First-principles data

Formula, Symmetry, Method, Volume [Å³/atom], experiment
LaNbO4, I41/a, optB88-vdW, 14.3, LaNbO4 (C2/c): volume 13.95 Å³/atom (diffraction)
rhombohedral LaGaO3, -, HSE06, 11.7, volume 11.91 Å³/atom (diffraction)
WNi3Ru, Cm, PET-OMat-S (machine-learned potential), 12.4, -
InGaTe3, P2_1/c, MACE-MPA-0 (machine-learned potential), 34.8, -